Calculated properties

Boltzmann equation in PET-MAD, on a structure that the potential relaxed and DFT didn't run on AlRbGe2O6 in I41/a, #88, temperature: 300 finished: off-diagonal share of the lattice thermal conductivity at 300 K in an MLIP-based BTE calculation = 64.04 %, proportion of heat-carrying phonon scattering due to 4-phonon interactions at 300 K (Peierls-Boltzmann equation, machine-learning force field) = 16.3 %, phonon mean-free-path at a normalised accumulated thermal conductivity of 0.5 at 300 K (Peierls–Boltzmann equation, ML interatomic potential) = 2.3 nm, phonon thermal conductivity along a at 300 K from the BTE with MLIP force constants = 0.92 W/(m·K), BTE-calculated LTC along the b axis at 300 K using a machine-learning force field (MLFF) = 0.92 W/(m·K), lattice contribution to the c-axis thermal conductivity at 300 K from Boltzmann transport theory with a machine learning potential (MLP) = 1.01 W/(m·K)
DFT (r2SCAN) run on intermetallic LiLaMg2 in P4/nmm, #129 finished: shear modulus = 22 GPa, elastic modulus = 54 GPa
r²SCAN+rVV10 run on Cu4K2Si3Te9 in Im-3, #204 finished: ΔEf = -0.27 eV atom⁻¹
DFT (r2SCAN) run on Li2Ti3N4 in R-3m finished: bulk modulus B0 = 177 GPa
DFT (r2SCAN) run on aluminum hafnium nitride AlHf5N8 in F-43m, #216 finished: computed energy band gap = 0.00 eV
DFT (r2SCAN) run on scandium titanium boride Sc2Ti3B10 in P6/mmm, #191 finished: ΔEf = -1.03 eV atom⁻¹
DFT (r2SCAN) run on PrNi2B2C in I4/mmm, (213) surface, no spin finished: specific surface energy = 1.76 J/m2
DFT (r2SCAN) run on ZnBe2Po3 in Fdd2, #43 finished: bulk modulus B0 = 48 GPa
TASK run on WSi2As4 in P-6m2, #187 finished: computed TASK lowest direct band gap minus fundamental band gap = 0.00 eV
DFT (r2SCAN) run on MnCr2O6 in P42/mnm finished: total magnetic moment per atom = 0.78 Bohr magnetons per atom
DFT (r2SCAN) run on barium nickel oxide Ba2NiO4 in I4/mmm, #139 finished: ΔEf = -2.09 eV atom⁻¹
DFT (r2SCAN) run on intermetallic LiNi2Al in I4/mmm, #139 finished: ΔEf = -0.36 eV atom⁻¹
r²SCAN+rVV10 run on ordered In1.2Ga0.8Te5 in P4/m, #83 finished: ΔEf = -0.30 eV atom⁻¹
Meep, on r²SCAN with the gap of HSE06 run on In3Ga3TeSe5Cl6 in P-1 finished: extinction ratio of the wire-grid polarizer at 193 nm = 41.5 dB, transmittance of the wire-grid polarizer at 193 nm = 29 %
r²SCAN+rVV10 run on RbNbS2 in P63/mmc finished: shear modulus = 49 GPa, elastic modulus = 122 GPa
hybrid DFT (HSE06) run on zinc manganese tungsten nitride ZnMn2WN4 in I-42m, #121, temperature: 300 finished: HSE06-BTE ratio of four-phonon to total scattering for heat-conducting modes at T = 300 K = 7.7 %, phonon mean free path at which the normalized cumulative κL reaches 0.5 (BTE with HSE06, T = 300 K) = 122.9 nm
DFT (r2SCAN) run on hafnium tin oxide HfSn2O4 in P42/mbc, #135, (1 1 0) slab finished: specific surface energy = 0.34 J/m2
DFT (r2SCAN) run on cesium tantalum oxide CsTa3O8 in R-3c, #167, (11-20) slab finished: specific surface energy = 0.64 J/m2
r²SCAN+rVV10 run on PtV2Se6 in C2/m, (40-3) surface finished: specific surface energy = 0.28 J/m2
PBEsol, with the gap widened to HSE06's run on thallium neodymium selenide TlNdSe2 in R-3m, #166, carriers: holes (remark: 4f levels left out) finished: high-frequency dielectric constant with the band gap corrected to the HSE06 value = 7.6, total (electronic + ionic) dielectric constant with the gap shifted to that of HSE06 = 25.6
DFT (r2SCAN) run on lithium silicide LiSi in Fd-3m, #227 finished: atomic volume = 14.9 Å³/atom [expt.: LiSi (I41/a): volume = 15.70 Å³/atom (293 K, diffraction)]
DFT (r2SCAN) run on indium titanium sulfide InTiS2 in P63/mmc, #194 finished: transport spin polarisation Pt (negative for minority spin) = 0.00 %, min. plasma freq. over all directions = 1.78 eV, largest principal plasma frequency = 4.83 eV, resistivity–mean free path product = 15.4 10⁻¹⁶ Ω m², ρ × λ (best axis) = 11.1 10⁻¹⁶ Ω m², resistivity × electron MFP, worst axis = 67.9 10⁻¹⁶ Ω m²
DFT (r2SCAN) run on terbium gallium oxide Tb4Ga2O9 in P21/c, #14 finished: density = 7.17 g/cm^3, formation energy with respect to competing phases = 32 meV/atom
r²SCAN+rVV10 run on SF7B in P213, #198 finished: total magnetic moment per atom = 0.00 Bohr magnetons per atom
DFT (r2SCAN) run on sodium yttrium bromide Na3YBr6 in P21/c, #14 finished: atomic volume = 29.6 Å³/atom
r²SCAN+rVV10 run on cesium indium telluride CsIn5Te8 in P2, #3 finished: density = 5.13 g/cm^3, E_coh per atom = 2.95 eV atom⁻¹
perturbation theory (r²SCAN) run on copper indium hafnium sulfide CuInHfS3 in Cmcm, #63, temperature: 900, bands: hse06, carriers: electrons, doping: 19 finished: high-frequency dielectric constant used as input to AMSET = 10.2
DFT (r2SCAN) run on HfGe in Cmcm finished: ΔEf = -0.68 eV atom⁻¹
DFT (r2SCAN) run on Ru2HfSc2La2Ba2As2O8 in I4/mmm, #139 finished: ΔEf = -2.93 eV atom⁻¹
r²SCAN+rVV10 run on intermetallic W2Ga5 in P4/mbm, #127 finished: density = 10.78 g/cm^3, E_coh per atom = 4.53 eV atom⁻¹, D(EF) = 0.389 per eV per atom
hybrid DFT (HSE06) run on 2H-WSe2 finished: computed min. direct gap = 2.05 eV [expt.: smallest direct gap = 1.62 eV (300 K, piezoreflectance)]
Boltzmann equation in r²SCAN run on Sn2Be3P4Se in P1, #1 finished: off-diagonal fraction κOD/κL at 300 K (BTE, r2SCAN) = 0.23 %, lattice thermal conductivity anisotropy ratio κ_max/κ_min at 300 K (BTE, r2SCAN) = 1.17, lowest directional κL at 300 K (r2SCAN, phonon BTE) = 21.11 W/(m·K), mean fractional phonon linewidth at T = 300 K from r²SCAN Boltzmann transport calculations = 0.52 %, directionally averaged lattice thermal conductivity κL at 300 K from the r2SCAN phonon BTE = 22.48 W/(m·K), direction-averaged κL (r2SCAN, 300 K, 20 nm grains) = 2.45 W/(m·K)